{"compound": "ordered CdSe0.8S0.2", "space_group": "P3m1, trigonal", "system": "Bi replacing S (BiS)", "method": "the study of a defect (r²SCAN+rVV10, along one configuration coordinate)", "full width at half maximum of the defect emission at 300 K [eV]": 0.31, "defect Huang-Rhys factor S": 14.9}
{"compound": "Ag2MgSr2", "space_group": "C2/c, monoclinic", "method": "revTPSS", "density ρ [g/cm³]": 4.78, "density of states at the Fermi level [per eV per atom]": 0.59}
{"compound": "Al10Mn3", "space_group": "P6_3/mmc, hexagonal", "system": "(10-11) facet", "method": "r2SCAN meta-GGA", "specific surface energy [J/m^2]": 1.47}
{"compound": "Al8GeO14", "space_group": "Pmc21", "system": "(100) surface, atoms: as cut", "method": "r2SCAN meta-GGA", "remark": "a learned potential puts a cut that couldn't be used 0.40 J/m² lower", "semi-local DFT ionization potential (IP) [eV]": 5.78, "electron affinity Eea calculated with a semilocal XC functional [eV]": 3.09}
{"compound": "Hf3O10Sr4", "space_group": "I4/mmm, tetragonal", "system": "(001) facet", "method": "r²SCAN+rVV10", "electron affinity Eea calculated with a semilocal XC functional [eV]": 0.51, "semi-local DFT ionization potential (IP) [eV]": 4.81}
{"compound": "Y15MnGe16O56", "space_group": "Cm", "method": "r2SCAN meta-GGA", "density ρ [g/cm³]": 5.92, "E_compound − E_competing phases [meV per atom]": 6, "cohesion energy [eV per atom]": 6.04}
{"compound": "FeSiTa", "space_group": "Pnma, orthorhombic", "method": "DFT-LDA", "density ρ [g/cm³]": 11.49, "E_compound − E_competing phases [meV per atom]": -78, "density of states at the Fermi level [per eV per atom]": 0.76}
{"compound": "chalcopyrite CuAlS2", "space_group": "I-42d", "method": "HSE06+D3", "theoretical Eg [eV]": 3.13, "lab value": "band gap 3.49 eV (300 K, optical)"}